First-principles data

r²SCAN predicts that neutral antimony on the arsenic site (Sb(As)) (site 2 of 4) in monoclinic Ga7PAs4Sb2 (Cm, no. 8) (42-atom cell, μ_i = μ_i(pure element)) has a formation energy of 0.53 eV.
GGA-PBE gives cubic LuGa3(111) surface (Pm-3m, no. 221) (4.9 Å slab) a surface energy γ of 0.95 J/m2.
PBE+D3 predicts that a (10-10) film of AuAgSn2 (about 7 Å thick, with Pb for the outermost Sn) has a DOS within ~0.2 eV of E_F of 0.603 states/eV per atom.
GGA-PBE gives cubic LiAgTe(110) surface (F-43m, no. 216) (11.5 Å slab) an electron affinity (EA) of 3.14 eV.
GGA-PBEsol gives the (100) surface of LaTeF (P4/nmm) (8.5 Å film) an ionization potential (IP) of 4.96 eV.
MACE-MPA-0+D3(BJ) (machine-learned potential) predicts that tetragonal LuBiV2O8 (I-4, no. 82) has a volume per atom of 12.2 Å^3/atom.
GGA-PBEsol gives neutral hydrogen in an interstitial position (H(i)) in orthorhombic LiC (Immm, no. 71) (Li-rich chemical potentials, 32 atoms per supercell, biaxial ε_∥ = -1.2% in (001)) a formation energy of 1.13 eV.
RPBE gives a (001)-oriented film of HfO2 (hafnium oxide) (roughly 8 Å in thickness, outermost Hf sites occupied by Ge) an electron affinity (EA) of 4.20 eV.
PBE+D3 predicts that the (001) surface of Na3PS4 (I-43m) (6.9 Å film) (remark: doubtful: it includes the strain energy of another functional's geometry) has a surface energy γ of 0.50 J/m2.
BLYP predicts that a two-dimensional structure of ordered W0.5Mo0.5S2 has an ionization potential (IP) of 5.62 eV.
GGA-PBEsol predicts that neutral titanium on the strontium site (Ti(Sr)) in tausonite (strontium titanate) (40-atom cell, μ_i = μ_i(pure element)) has a formation energy of 4.99 eV.
revTPSS predicts that a copper-for-ruthenium substitution (Cu(Ru)) in B2 AlRu (1/16 substitution) (remark: doubtful: it includes the strain energy of another functional's geometry) has a substitutional energy of 0.15 eV.
r²SCAN predicts that orthorhombic WMoC(010) surface (Pna21, no. 33) (9.1 Å slab) (remark: doubtful: it includes the strain energy of another functional's geometry) has a surface energy γ of 3.11 J/m2.
GGA-PBEsol gives the (10-10) surface of Mn2NiO3 (P-3m1) (8.0 Å film) (remark: doubtful) a WF of 4.12 eV.
GGA-PBE gives a sheet of γ-GaSe (R3m) (2 layers) an ionization potential (IP) of 5.50 eV. Experiment gives GaSe (phase not stated) an ionisation energy of 5.4 eV.
GGA-PBEsol gives hexagonal TiPdGe (P-62m, no. 189) a volume per atom of 15.2 Å^3/atom. When it is measured, the volume is 15.52 Å³/atom (293 K, diffraction).
GGA-PBE predicts that orthorhombic Nb2WMo2(010) surface (Fmm2, no. 42) (9.1 Å slab) has a surface energy γ of 2.63 J/m2.
GGA-PBE gives a boron-for-carbon substitution (B(C)) in Mo2GaC MAX phase ((0001) biaxial strain ε_∥ = -0.75% (ordered-cell indexing), 12.5% B) a DOS within ~0.4 eV of E_F of 0.559 states/eV per atom.
GGA-PBE gives a (001)-oriented film of ScN (scandium nitride) (roughly 14 Å in thickness, outermost Sc sites occupied by Ti) an average nearest-neighbor distance of 2.118 Å, a vertical distance between the top and bottom atoms of 11.05 Å and a distance from a substituted site to the nearest host atom in the film of 1.943 Å.
GGA-PBE gives a hafnium-for-titanium substitution (Hf(Ti)) in trigonal Ti2CN (P-3m1, no. 164) (25% Hf-doped) a DOS within ~0.4 eV of E_F of 0.343 states/eV per atom.
GGA-PBEsol predicts that neutral sulfur on the tungsten site (S(W)) in a sheet of WSSe (36-atom cell, μ_i = μ_i(pure element)) has a formation energy of 5.29 eV.
HSE06@PBE predicts that the (001) surface of CaZnF4 (I41/a) (5.5 Å film) has a calculated E_g of 7.53 eV.
EAM (force field) predicts that the (010) surface of TiMo (Cmmm) (9.3 Å film) has a surface energy γ of 1.76 J/m2.
GGA-PBEsol gives orthorhombic CoCuSi2 (Pmc21, no. 26) a DOS within ~0.4 eV of E_F of 0.313 states/eV per atom.